Computed values

r2SCAN meta-GGA run on In2Ga3PAs4 (space group Cm), neutral Ga vacancy (next to 2 As and 2 P), 30-atom cell finished: calculated widest DOS gap near the Fermi level E_F = 0.584 eV, calculated occupied-unoccupied gap = 0.000 eV
PBE0-1/3 run on Ba2ZrGeO6 (space group Fm-3m, No. 225) finished: calculated widest DOS gap near the Fermi level E_F = 7.210 eV, calculated occupied-unoccupied gap = 7.210 eV
HSE12s run on MgSb2F8, sheet finished: calculated widest DOS gap near the Fermi level E_F = 6.672 eV, calculated occupied-unoccupied gap = 6.672 eV
DD-r²SCANH run on CdZn4S5 (space group Cm), neutral Cd-on-Zn antisite (site 1 of 4), 30-atom cell finished: calculated widest DOS gap near the Fermi level E_F = 3.427 eV, calculated occupied-unoccupied gap = 3.427 eV [observed: CdZn4S5 (alloy, F-43m): band gap 3.25 eV (film, 190 nm, optical absorption)]
HSE06 hybrid DFT run on chalcopyrite copper gallium telluride, point defect As_Ga, 10% As doping (remark: doubtful) finished: calculated widest DOS gap near the Fermi level E_F = 1.251 eV, calculated occupied-unoccupied gap = 1.251 eV [observed: undoped CuGaTe2 (I-42d): band gap 1.24 eV (at about 300 K)]
LAK run on Ag2CdSiS4 (space group Pmn21) finished: calculated widest DOS gap near the Fermi level E_F = 1.848 eV, calculated occupied-unoccupied gap = 1.848 eV [observed: band gap 2.56 eV (powder, diffuse reflectance)]
HSE06 hybrid DFT run on LaTaN2O (space group Pmc21, No. 26) finished: calculated widest DOS gap near the Fermi level E_F = 2.162 eV, calculated occupied-unoccupied gap = 2.162 eV [observed: LaTaN2O (perovskite): optical gap 2.0 eV (powder, from absorption onset wavelength, diffuse reflectance)]
HLE16 run on Sb2STe2, sheet finished: calculated widest DOS gap near the Fermi level E_F = 1.273 eV, calculated occupied-unoccupied gap = 1.273 eV